Computed values

We ran LDA on an atomically thin sheet of Ti2S2Se (space group P-3m1) (2 ML) and found that its electron work function is 4.94 eV.
When an atomically thin sheet of Ga5InTe6 (space group Cm) (1-layer) is calculated with PBEsol+D3(BJ) (remark: doubtful: it includes the strain energy of another functional's geometry), the enthalpy of formation is -0.11 eV per atom.
We ran PBEsol on Ta3Ge2Si4(001) (space group C222) (thickness t = 13.2 Å) and found that its density of electronic states g(E) within roughly 0.2 eV on either side of the Fermi level is 0.607 states/eV per atom.
When Zn3SSe2 (space group R3) is calculated with LAK (remark: doubtful: it includes the strain energy of another functional's geometry), the enthalpy of formation is -0.96 eV per atom.
When Ga substituting for Ge (next to 2 Ge and 2 Si) in Ge2Si4C (space group Cm) (25% Ga) is calculated with LDA, the density of electronic states g(E) within roughly 0.4 eV on either side of the Fermi level is 0.122 states/eV per atom.
We ran PBE on t-zirconium oxide and found that its atomic volume is 11.5 Å^3/atom. In the lab, ZrO2 (P42/nmc) shows a volume of 11.13 Å³/atom (diffraction).
We ran MACE-MPA-0 (machine-learned potential) on Pb2Pd (space group I4/mcm) and found that its enthalpy of formation is -0.21 eV per atom.
We ran r2SCAN+rVV10 on an atomically thin sheet of GST-124 (space group R3m) (1-layer) (remark: doubtful) and found that its CBM depth below vacuum is 4.91 eV.
When hafnium orthosilicate(010) (space group Cmmm) (thickness t = 13.0 Å) is calculated with HSE06@PBE, the calculated band gap E_g is 3.52 eV. Experiment gives bulk HfSiO4 (amorphous) a band gap of 6.0 eV.
When Li2GeSe3 (space group Cc) is calculated with PET-MAD-S 1.6 (machine-learned potential), the atomic volume is 23.8 Å^3/atom.
We ran AM05 on the (110) surface of anatase HfO2 (space group I41/amd) (7.1 Å film) and found that its calculated lowest direct bandgap is 3.528 eV. In experiments on bulk HfO2 (phase not stated), the smallest direct gap is 5.9 eV.
When an atomically thin sheet of TiHfSe4 (space group C2/m) (1-layer) is calculated with r2SCAN+D3(BJ), the valence band maximum below the vacuum level is 5.57 eV.